Computed values

MAX-phase niobium gallium carbide (uniaxially strained by -0.5% along [0001]) was studied in r2SCAN, where its lattice constant a equals 3.143 Å, its lattice constant c equals 13.48 Å, its density equals 7.702 g/cm³, its mean distance to the nearest neighbour equals 2.343 Å, its shortest distance from Ga to its first shell of neighbours equals 2.816 Å and its longest distance from Ga to its first shell of neighbours equals 3.143 Å. When unstrained Nb2GaC (P63/mmc) is measured, a = 3.13, c = 13.56 Å (powder) and the density is 7.73 g/cm³ (theoretical density from lattice parameters).
AuSbAs in P2₁3 (at a pressure of 1 GPa) was studied in r2SCAN, where its lattice constant a equals 6.471 Å, its density equals 9.648 g/cm³ and its mean distance to the nearest neighbour equals 2.643 Å.
Within r2SCAN, CuInSn₂O₆ in R3 (uniaxially strained by -3% along [0001]) is found to have a lattice constant a of 5.440 Å, a lattice constant c of 14.29 Å, a density of 6.960 g/cm³, a mean distance to the nearest neighbour of 2.047 Å, a shortest distance from Sn to its first shell of neighbours of 2.033 Å and a longest distance from Sn to its first shell of neighbours of 2.135 Å.
Within r2SCAN, V₆CrRu in Cmmm is found to have a lattice constant a of 5.921 Å, a lattice constant b of 8.401 Å, a lattice constant c of 4.158 Å, a density of 7.366 g/cm³, a mean distance to the nearest neighbour of 2.539 Å and a shortest distance from Ru to its first shell of neighbours of 2.569 Å.
Fr₂PdF₅ in P4/mmm (+0.5% (001) biaxial strain) was studied in r2SCAN, where its lattice constant a equals 6.578 Å, its lattice constant c equals 4.319 Å, its density equals 5.752 g/cm³, its mean distance to the nearest neighbour equals 2.298 Å, its shortest distance from Pd to its first shell of neighbours equals 1.968 Å and its longest distance from Pd to its first shell of neighbours equals 2.160 Å.
Ti5Si in R32 (at 5 GPa) was studied in r2SCAN, where its lattice constant a equals 4.968 Å, its lattice constant c equals 13.14 Å, its density equals 4.742 g/cm³, its mean distance to the nearest neighbour equals 2.697 Å, its shortest distance from Si to its first shell of neighbours equals 2.670 Å and its longest distance from Si to its first shell of neighbours equals 2.876 Å.
KSbI₄ in C2/m (+1.5% (100) biaxial strain) was studied in HSE06+D3, where its lattice constant a equals 13.92 Å, its lattice constant b equals 4.529 Å, its lattice constant c equals 8.836 Å, its density equals 4.108 g/cm³, its mean distance to the nearest neighbour equals 3.105 Å and its shortest distance from I to its first shell of neighbours equals 2.997 Å.
Within PBEsol, MnAl₃ in P4₂/mnm is found to have a lattice constant a of 6.199 Å, a lattice constant c of 6.611 Å, a density of 3.553 g/cm³, a mean distance to the nearest neighbour of 2.407 Å, a shortest distance from Mn to its first shell of neighbours of 2.401 Å and a longest distance from Mn to its first shell of neighbours of 2.486 Å. In the lab, MnAl3 (phase not stated) shows a density of 3.896 g/cm³ (X-ray).
Within r2SCAN, YCuO₃ in R3̄c (+1.6% (0001) biaxial strain) is found to have a lattice constant a of 5.503 Å, a lattice constant c of 12.34 Å, a density of 6.168 g/cm³, a mean distance to the nearest neighbour of 2.016 Å, a shortest distance from O to its first shell of neighbours of 1.955 Å and a longest distance from O to its first shell of neighbours of 1.955 Å.
FeCl₂F₆ in R3̄ (at a pressure of 4.5 GPa) was studied in r²SCAN+D3(BJ), where its lattice constant a equals 6.869 Å, its lattice constant c equals 8.485 Å, its density equals 3.458 g/cm³, its mean distance to the nearest neighbour equals 1.783 Å, its shortest distance from Cl to its first shell of neighbours equals 1.884 Å and its longest distance from Cl to its first shell of neighbours equals 1.884 Å.
Within r2SCAN, Sr₃MnN₃ in P6₃/m (-0.5% (0001) biaxial strain) is found to have a lattice constant a of 7.631 Å, a lattice constant c of 5.278 Å, a density of 4.489 g/cm³, a mean distance to the nearest neighbour of 2.126 Å, a shortest distance from Sr to its first shell of neighbours of 2.640 Å and a longest distance from Sr to its first shell of neighbours of 2.815 Å. In the lab, unstrained Sr3MnN3 (P63/m) shows a = 7.642 Å.
Within HSE06, SrPb₄Se₄S in Immm (-2% (100) biaxial strain) is found to have a lattice constant a of 4.418 Å, a lattice constant b of 6.017 Å, a lattice constant c of 21.34 Å, a density of 7.403 g/cm³, a mean distance to the nearest neighbour of 3.010 Å and a shortest distance from Se to its first shell of neighbours of 3.010 Å.
IrCo₆Ni₅ in Cmmm (uniaxially strained by +4.5% along [001]) was studied in r2SCAN, where its lattice constant a equals 3.609 Å, its lattice constant b equals 9.878 Å, its lattice constant c equals 7.559 Å, its density equals 10.34 g/cm³, its mean distance to the nearest neighbour equals 2.429 Å and its shortest distance from Ir to its first shell of neighbours equals 2.479 Å.
Within HSE06, Te in R-3 (at 2 GPa) is found to have a lattice constant a of 12.15 Å, a lattice constant c of 4.583 Å, a density of 6.510 g/cm³, a mean distance to the nearest neighbour of 2.807 Å, a shortest distance from Te to its first shell of neighbours of 2.807 Å and a longest distance from Te to its first shell of neighbours of 3.416 Å. In the lab, Te (trigonal, P3121) at ambient pressure shows a density of 6.2 g/cm³.
LaMnGe in P4/nmm (uniaxially strained by -2% along [001]) was studied in PBEsol, where its lattice constant a equals 4.094 Å, its lattice constant c equals 7.265 Å, its density equals 7.268 g/cm³, its mean distance to the nearest neighbour equals 2.663 Å, its shortest distance from Mn to its first shell of neighbours equals 2.468 Å and its longest distance from Mn to its first shell of neighbours equals 2.468 Å. Experiment gives unstrained LaMnGe (P4/nmm) a = 4.254 Å.
Within PBEsol, MoRuIrO₆ in P3m1 (-3.6% (0001) biaxial strain) is found to have a lattice constant a of 3.338 Å, a lattice constant c of 9.082 Å, a density of 9.192 g/cm³, a mean distance to the nearest neighbour of 2.062 Å, a shortest distance from Mo to its first shell of neighbours of 2.032 Å and a longest distance from Mo to its first shell of neighbours of 2.296 Å.
AgC₂N₃ (silver(I) dicyanamide) in Pnma (at a pressure of 8 GPa) was studied in r2SCAN, where its lattice constant a equals 15.94 Å, its lattice constant b equals 3.115 Å, its lattice constant c equals 5.579 Å, its density equals 4.169 g/cm³, its mean distance to the nearest neighbour equals 1.344 Å and its shortest distance from C to its first shell of neighbours equals 1.168 Å. When AgC2N3 (Pnma) is measured, a = 16.133, b = 3.612, c = 5.983 Å (diffraction, on the paper's own axes).
Within PBEsol, FeCo₂Ni in I4̄m2 is found to have a lattice constant a of 3.492 Å, a lattice constant c of 6.929 Å, a density of 9.135 g/cm³, a mean distance to the nearest neighbour of 2.460 Å, a shortest distance from Ni to its first shell of neighbours of 2.460 Å and a longest distance from Ni to its first shell of neighbours of 2.469 Å.
Within r2SCAN, Au3AgSn3 in Cm (+0.5% biaxial strain in the (100) plane) is found to have a lattice constant a of 13.19 Å, a lattice constant b of 4.387 Å, a lattice constant c of 5.624 Å, a density of 11.24 g/cm³, a mean distance to the nearest neighbour of 2.786 Å and a shortest distance from Sn to its first shell of neighbours of 2.721 Å.
La₂Y₂PtCu₃ in Pmm2 (Pmm2-type order, 50% pairs of dissimilar atoms) was studied in r2SCAN, where its lattice constant a equals 3.954 Å, its lattice constant b equals 4.500 Å, its lattice constant c equals 10.55 Å, its density equals 7.445 g/cm³ and its mean distance to the nearest neighbour equals 2.844 Å.
AgCu₅P in P4/mmm was studied in r2SCAN, where its lattice constant a equals 3.861 Å, its lattice constant c equals 6.211 Å, its density equals 8.190 g/cm³ and its mean distance to the nearest neighbour equals 2.416 Å.
Within r2SCAN, ZrCr₆Ge₆ in P6/mmm is found to have a lattice constant a of 5.010 Å, a lattice constant c of 8.234 Å, a density of 7.783 g/cm³ and a mean distance to the nearest neighbour of 2.544 Å.
Rb2LiNF6 in Fm-3m was studied in HSE06, where its lattice constant a equals 8.085 Å, its density equals 3.844 g/cm³ and its mean distance to the nearest neighbour equals 2.068 Å.
InAl₄N₂P₃ in R3m (+2% (0001) biaxial strain) was studied in HSE06, where its lattice constant a equals 3.714 Å, its lattice constant c equals 44.34 Å, its density equals 3.232 g/cm³, its mean distance to the nearest neighbour equals 2.122 Å, its shortest distance from P to its first shell of neighbours equals 2.313 Å and its longest distance from P to its first shell of neighbours equals 2.535 Å.
TbV₄Ge₂ in P4₂/mnm was studied in PBE, where its lattice constant a equals 8.300 Å and its lattice constant c equals 3.386 Å.
As4Te5 in P21/m (at 1 GPa) was studied in HSE06+D3, where its lattice constant a equals 7.812 Å, its lattice constant b equals 8.563 Å, its lattice constant c equals 8.543 Å, its density equals 5.565 g/cm³, its mean distance to the nearest neighbour equals 2.566 Å and its shortest distance from As to its first shell of neighbours equals 2.485 Å.
Within PBEsol, Hf4IrZn3 in Pmmm is found to have a lattice constant a of 3.385 Å, a lattice constant b of 4.532 Å, a lattice constant c of 8.992 Å, a density of 13.27 g/cm³ and a mean distance to the nearest neighbour of 2.794 Å.
Within HSE06, LiZnSeH in R3̄m is found to have a lattice constant a of 3.882 Å, a lattice constant c of 30.04 Å, a density of 3.871 g/cm³ and a mean distance to the nearest neighbour of 2.070 Å.
Within rVV10, C₃₁H₂₇NO in P1 (-1.2% (100) biaxial strain) is found to have a lattice constant a of 7.194 Å, a lattice constant b of 9.187 Å, a lattice constant c of 18.03 Å, a density of 1.312 g/cm³, a mean distance to the nearest neighbour of 1.142 Å and a shortest distance from N to its first shell of neighbours of 1.474 Å. In experiments on C31H27NO (P1), a = 7.284, b = 9.462, c = 18.426 Å (single crystal, single-crystal X-ray diffraction, on the paper's own axes).
Within r2SCAN, NiAs-type niobium(II) sulfide in P6₃/mmc (uniaxially strained by -1.5% along [112̄0]) is found to have a lattice constant a of 3.300 Å, a lattice constant c of 6.657 Å, a density of 6.682 g/cm³, a mean distance to the nearest neighbour of 2.521 Å, a shortest distance from Nb to its first shell of neighbours of 2.521 Å and a longest distance from Nb to its first shell of neighbours of 2.524 Å. As measured, unstrained NbS (NiAs type, P63/mmc) has a = 3.32, c = 6.46 Å (298 K).
TiNbMo₅ in Fmm2 (uniaxially strained by +0.5% along [010]) was studied in r2SCAN, where its lattice constant a equals 3.167 Å, its lattice constant b equals 4.543 Å, its lattice constant c equals 31.36 Å, its density equals 9.133 g/cm³, its mean distance to the nearest neighbour equals 2.712 Å and its shortest distance from Ti to its first shell of neighbours equals 2.722 Å.
TiCoSi in Pnma (-1.6% biaxial strain in the (001) plane) was studied in r2SCAN, where its lattice constant a equals 6.002 Å, its lattice constant b equals 3.634 Å, its lattice constant c equals 6.912 Å, its density equals 5.943 g/cm³, its mean distance to the nearest neighbour equals 2.362 Å and its shortest distance from Co to its first shell of neighbours equals 2.255 Å. As measured, TiCoSi (Pnma) has a = 6.1 Å (powder, Guinier X-ray diffraction, on the paper's own axes).